| Crystal | Symmetry | Method | V/N [Å^3/atom] | experimental value |
|---|---|---|---|---|
| CsNaTeCl6 | P312 | r²SCAN+rVV10 | 35 | - |
| Mg4Pd3Sn8 | P-4m2 | r²SCAN | 23 | - |
| Ca5Ag2Sn5 | C2/m | r²SCAN | 27 | - |
| BiTaO4 | C2/c | r²SCAN | 16 | BiTaO4 (Pnna): volume = 13.72 Å³/atom (diffraction) |
| MgRh2Ga3 | Cmmm | r²SCAN | 17 | - |
| NiPdPtAl | Pmmm | r²SCAN | 13 | - |
| BaCa2Pt9 | R-3m | r²SCAN | 19 | - |
| Ti2Pd8As | Immm | r²SCAN | 15 | - |
| CaLa3Ru | P1 | r²SCAN | 36 | - |
| CeAuSb | P6_3/mmc | r²SCAN+rVV10 | 26 | volume = 25.56 Å³/atom (295 K, diffraction) |
| KTlReBr6 | P-31c | r²SCAN+rVV10 | 35 | - |
| FrCeCuTe3 | Cmcm | r²SCAN+rVV10 | 36 | - |
| La3YSe4 | Cmmm | r²SCAN+rVV10 | 27 | - |
| YNb2Pd9 | P4/mmm | r²SCAN | 16 | - |
| LiPrPtSn | F-43m | r²SCAN | 20 | - |
| C10H8F3LiN4O | P-1 | r²SCAN+rVV10 | 10 | - |
| KAgPo | P4/nmm | r²SCAN+rVV10 | 32 | - |
| Ca2Ag5Zn2 | P4/mmm | r²SCAN | 20 | - |
| C12H10Br2HgN2 | P-1 | r²SCAN+rVV10 | 12 | - |
| Cs2Pa3NpO12 | R-3m | r²SCAN | 20 | - |
| BaYOsO6 | P312 | r²SCAN | 17 | - |
| TiAl3-type Pd3Tl | I4/mmm | r²SCAN | 17 | volume = 16.11 Å³/atom (diffraction) |
| FrRbAu2 | Amm2 | r²SCAN | 39 | - |
| Ce3Pb2Sn5 | Cmmm | r²SCAN | 28 | - |
| YFe2B2C | I4/mmm | r²SCAN | 11 | - |
| C18H18ClNO | P-1 | r²SCAN+rVV10 | 9 | - |
| MgPt2Ga2 | Pmmn | r²SCAN | 17 | - |
| CsRbAuCl | R3m | r²SCAN+rVV10 | 40 | - |
| Ti8IrPd3 | P4/mmm | r²SCAN | 16 | - |
| Ba2EuTaO6 | R-3 | r²SCAN | 15 | - |
| Y5PdSb2 | Pnma | r²SCAN+rVV10 | 27 | - |
| MgCr2(PO4)2 | P-1 | r²SCAN+U | 12 | - |